At the MACE-MPA-0 (machine-learned potential) level, Ir₂SrO₆ [P-31m] shows a shear modulus (Hill average) of 29.95 GPa, a Young's modulus (Hill average) of 80.17 GPa, an elastic constant C11 of 168.8 GPa, an elastic constant C12 of 101.2 GPa, an elastic constant C13 of 51.43 GPa and an elastic constant C33 of 81.52 GPa.
According to MACE-MPA-0 (machine-learned potential), InCr5S8 [C2/m] has a lowest optical phonon at the zone centre (negative if imaginary) of -28.59 cm⁻¹.
At the DFT-PBEsol level, MgVF5 [C2/c] (on the lattice of MgInF5) shows a largest spin moment on one atom of 1.877 μB.
Measurements on Si (phase not stated) find an electron mass of 0.19 m_e (light electrons (smaller of two masses)). At the DFT-PBEsol level, lonsdaleite Si shows a mean electron effective mass of 0.27 electron masses.
When TaSe2 (phase not stated) is measured, the band gap is 0 eV (a metal, no gap). According to BEEF-vdW, 4Hc-TaSe2 [P63mc] has a calculated band gap of 0.00 eV.
According to rSCAN, Hf₄C₃Se [Cmmm] has a calculated band gap of 0.00 eV.
According to SevenNet-0 (machine-learned potential), LiNbO3-type TiMgO₃ [R3c] (under uniaxial strain of +2.25% in the [1-100] direction) has an energy relative to the unstrained cell of 2.962 meV/atom and a uniaxial stress, positive in tension of 3.936 GPa.
At the hybrid DFT (HSE06) level, CrNa₆S₄ [P6₃mc] (NM calculation) shows a calculated smallest direct gap of 1.535 eV.
At the PET-OMat-S (machine-learned potential) level, CdGe₂ [R-3m] shows a bulk modulus of 44 GPa.
At the RPA@r2SCAN level, SbAlO3 [R3m] shows a formation energy of -2.30 eV per atom.
At the HSE12 level, Mo₃Se₂Te₄ [P-6m2] shows a calculated band gap of 0.77 eV.
At the DFT (r2SCAN) level, Cu4I3Cl [P-43m] (-1% biaxial strain in the (001) plane) shows a density of 5.551 g/cm³, a mean distance to the nearest neighbour of 2.464 Å, a shortest distance from Cl to its first shell of neighbours of 2.391 Å, a longest distance from Cl to its first shell of neighbours of 2.391 Å and a strain normal to the (001) plane of 1.522 %.
According to PBEsol+DMFT, C54 TiGe2 [Fddd] (+0.5% biaxial strain in the (010) plane) has a largest lasting moment of a d shell in the paramagnet of 0.094 μB, a largest instantaneous moment of a d shell of 1.638 μB and a mass enhancement of the quasiparticles of 1.117.
At the DFT-PBEsol level, Ga₂ZnO₄ spinel (+1.5% biaxial strain parallel to (001), zero out-of-plane strain) shows a mean electron effective mass of 0.22 electron masses.
According to hybrid DFT (HSE06), Al₃Ga₃P₂Sb₄ [Cm] (remark: doubtful: it includes the strain energy of another functional's geometry) has a formation energy of -0.32 eV per atom.
According to PET-MAD-S 1.6 (machine-learned potential), ordered Si₀.₅Sn₀.₅ [P3m1] (-2.25% biaxial strain parallel to (0001), zero out-of-plane strain) has an energy relative to the unstrained cell of 12.85 meV/atom and a mean in-plane stress, positive in tension of -3.511 GPa.
At the PBEsol+U+SOC level, KGdSSe [R3m] shows a mean electron effective mass of 0.50 electron masses.
At the HSE06+BSE level, alpha-CF₄ (under 3 GPa) shows a binding energy of the lowest direct exciton of 3.381 eV, an energy of the lowest bright exciton of 10.06 eV and a refractive index at 589 nm with excitons of 1.392.
At the hybrid DFT (HSE06) level, Rb2PbCd2Se4 [C2/m] shows a calculated band gap of 2.04 eV.
At the PET-OMAD-S (machine-learned potential) level, 21H-SiC [P3m1] (-1.5% biaxial strain in the (0001) plane) shows an energy relative to the unstrained cell of 8.522 meV/atom and a mean in-plane stress, positive in tension of -9.014 GPa.
According to DFT-PBEsol, Dy2CuGa [P4/mmm] (remark: not the ground state) has a volume of 21.0 Å³ per atom.
According to DFT (LDA), GaNiPtCo [P4/nmm] has a net magnetic moment of 0.38 μB per atom.
According to HISS, Ni₄PdPtFe₂ [P4/mmm] has a calculated band gap of 0.00 eV.
According to DFT (LDA), InAl5As3Sb3 [P3m1] has a volume of 26.1 Å³ per atom.
As measured, Ni3Fe (Pm-3m) has a = 3.552 Å (ordered Cu3Au type). According to DFT (r2SCAN), L12 Ni3Fe [Pm-3m] has a lattice constant a of 3.514 Å, a density of 8.876 g/cm³, a mean distance to the nearest neighbour of 2.485 Å, a shortest distance from Ni to its first shell of neighbours of 2.485 Å and a longest distance from Ni to its first shell of neighbours of 2.485 Å.
According to rev-vdW-DF2, Sn₂ZrS₆ [P-31c] has an energy relative to the P-31m order with 67% unlike pairs of -1.221 meV/atom.
At the DFT (r2SCAN) level, ZnNi₂Sc₂ [Immm] (under 4 GPa) shows a calculated band gap of 0.00 eV.
At the DFT (r2SCAN) level, PbCuSeF [P4/nmm] shows a lowest optical phonon at the zone centre (negative if imaginary) of 40.04 cm⁻¹.
According to MACE-MPA-0 (machine-learned potential), Co₅RuWNb [Pmm2] has a volume of 12.4 Å³ per atom.
According to r2SCAN+SOC, Pt₂Mo [Immm] (under biaxial strain of -2% in the (010) plane) has a density of states within about 0.2 eV of the Fermi level of 0.589 states/eV per atom and a mean Fermi velocity of 5.360 10⁵ m/s.
Measurements on CoLiC4O4 (P-43m) find a = 5.542 Å (crystal structure determination). At the hybrid DFT (HSE06) level, CoLiC₄O₄ [P-43m] shows a lattice constant a of 5.576 Å, a density of 1.704 g/cm³, a mean distance to the nearest neighbour of 1.298 Å, a shortest distance from Co to its first shell of neighbours of 1.729 Å and a longest distance from Co to its first shell of neighbours of 1.729 Å.
According to DFT (r2SCAN), Zn₂MgPbTe₄ [P3m1] has a hole mass (harmonic mean over directions) of 0.572 m_e and a median energy of the optical transitions of 4.309 eV.